crystal, symmetry, system, functional, remark, result, observed
ordered Ba0.5Sr0.5Au2, #71, -, PBEsol, -, bulk modulus 56 GPa, -
rubidium lithium zinc fluoride RbLiZnF6, #149, -, LDA+U, "doubtful: a missing or small moment may come from starting with too little spin, or none", density of states within about 0.2 eV of the Fermi level 1.511 states/eV per atom, -
Na2CuPS4, I-42m, -, evGW0@r²SCAN, -, calculated band gap 2.79 eV, -
Nb3CuAu2Zn6, Cmmm, "-3.6% uniaxial strain along [010], other dimensions held", r2SCAN, -, lowest optical phonon at the zone centre (negative if imaginary) 50.16 cm⁻¹, -
LiScAgGa, I-4m2, -, r2SCAN, -, highest zone-centre vibration of the computed cell 383.8 cm⁻¹, -
HfSn2O6, P-31m, +2.4% uniaxial strain along [0001], r²SCAN+D3(BJ), -, "energy relative to the unstrained cell 3.520 meV/atom; uniaxial stress, positive in tension 3.972 GPa", -
PbHf4SiAs6, #121, -, PBEsol, -, calculated band gap 0.00 eV, -
Al2O3 (aluminium oxide), #160, "(0001)-plane biaxial strain: +3%, cell clamped out of plane", HSE06, -, calculated smallest direct gap 5.386 eV, "unstrained Al2O3 (sapphire, R-3c): band gap 9.0 eV"
fluorite-type platinum dialuminide, #225, -, PET-OMAD-S (machine-learned potential), -, shear modulus (Hill average) 45.35 GPa; Young's modulus (Hill average) 122.2 GPa; elastic constant C11 181.5 GPa; elastic constant C12 108.9 GPa; elastic constant C44 52.63 GPa; highest zone-centre vibration of the computed cell 331.4 cm⁻¹, -
tantalum vanadium selenide Ta3V3Se4, #38, -, r2SCAN, -, density of states within about 0.4 eV of the Fermi level 0.774 states/eV per atom, -
MgTe, R3m, -, r²SCAN+D4, -, volume 33.4 Å³ per atom, MgTe (P63mc): volume 33.00 Å³/atom (diffraction)
TiRhAl2, I4/mmm, at 4.5 GPa, HSE06, -, density of states within about 0.2 eV of the Fermi level 0.487 states/eV per atom; spin polarisation near the Fermi level 81.67 %; largest spin moment on one atom 0.980 μB, -
intermetallic TaCu5, #123, -, PET-MAD-S 1.6 (machine-learned potential), doubtful: it relaxed to a cell whose proportions differ from the given one's by over 8%, volume 12.6 Å³ per atom, -
intermetallic Y2Ni2Sn, #71, -, PBEsol, -, phonon-limited resistivity at 300 K 36.1 μΩ cm, -
sodium cadmium tin sulfide Na2CdSnS4, #82, "[110], [001] shear strain component = +2.25%", PET-MAD-S 1.6 (machine-learned potential), -, energy relative to the unstrained cell 0.756 meV/atom; shear stress 0.372 GPa, -
sodium lithium strontium phosphide Na2Li2SrP2, #166, -, LDA, -, calculated band gap 0.99 eV, -
intermetallic HfPdCuSn, #216, -, r2SCAN, -, density 11.43 g/cm³; mean distance to the nearest neighbour 2.804 Å; lattice constant a 6.475 Å; mean distance from the Hf site to its 8 nearest neighbours 2.804 Å, -
vanadium nitride V6N, #162, -, r²SCAN-L, -, formation energy -0.30 eV per atom, -
ordered TiIn0.5Al0.5, #123, -, PET-OMat-S (machine-learned potential), -, shear modulus (Hill average) 57.09 GPa; Young's modulus (Hill average) 144.0 GPa; elastic constant C11 180.0 GPa; elastic constant C12 46.27 GPa; elastic constant C13 73.56 GPa; elastic constant C33 156.8 GPa, -
Zn2In, Cmcm, -, r2SCAN, -, "density of states within about 0.2 eV of the Fermi level 0.309 states/eV per atom; Drude plasma energy (mean over directions) 10.55 eV; resistivity times mean free path, ρλ (mean over directions) 7.071 10⁻¹⁶ Ω m²", -
MgSrOTe, #186, -, HSE06, -, elastic Debye temperature 272.1 K, -
titanium molybdenum antimonide Ti3Mo3Sb2, #155, -, PBEsol, -, lowest optical phonon at the zone centre (negative if imaginary) 106.4 cm⁻¹, -
KAuSe, Cmcm, -, BEEF-vdW, -, volume 32.6 Å³ per atom, volume 29.27 Å³/atom (diffraction)
intermetallic Ti3ReAu2, #123, -, PET-OMat-S (machine-learned potential), -, lowest optical phonon at the zone centre (negative if imaginary) 57.75 cm⁻¹, -
Al5GaN5Sb, #156, -, PBEsol, without LO-TO splitting, highest zone-center phonon 829 cm⁻¹, -
intermetallic Ni2CuZn, #12, -, PBEsol, -, bulk modulus 186 GPa, -
intermetallic Ru2Ni3Ag, #123, -, r2SCAN, -, lowest optical phonon at the zone centre (negative if imaginary) 86.74 cm⁻¹, -
SnCdAg2STe3, #8, -3% [010] uniaxial strain, r²SCAN+rVV10, -, volume 30.4 Å³ per atom, -
YBO3 (yttrium orthoborate), #11, keeping the LaBO3 lattice, HSE06, -, calculated band gap 5.80 eV, -
SiH3Cl (chlorosilane), #36, at p = 4 GPa, PBEsol+D3(BJ)+SOC, -, volume 11.5 Å³ per atom, -
PbGeSi3, #160, -, r2SCAN, -, lowest optical phonon at the zone centre (negative if imaginary) 35.53 cm⁻¹, -
intermetallic Pt2NiCuAl2, #160, -, PET-OMat-S (machine-learned potential), -, elastic constant C44 13.98 GPa; Poisson's ratio (Hill average) 0.462; longitudinal speed of sound in a polycrystal 3.932 km/s; transverse speed of sound in a polycrystal 1.042 km/s; elastic Debye temperature 139.1 K, -